Pd2As (Cmc21): calculated and measured properties

Volume: lab: 14.98 Å³/atom (diffraction) | calculated: PBEsol 15.13 Å³/atom; PET-MAD-S 1.6 (machine-learned potential) 15.57 Å³/atom; r2SCAN+rVV10 15.37 Å³/atom; PBE 15.92 Å³/atom; r²SCAN 15.65 Å³/atom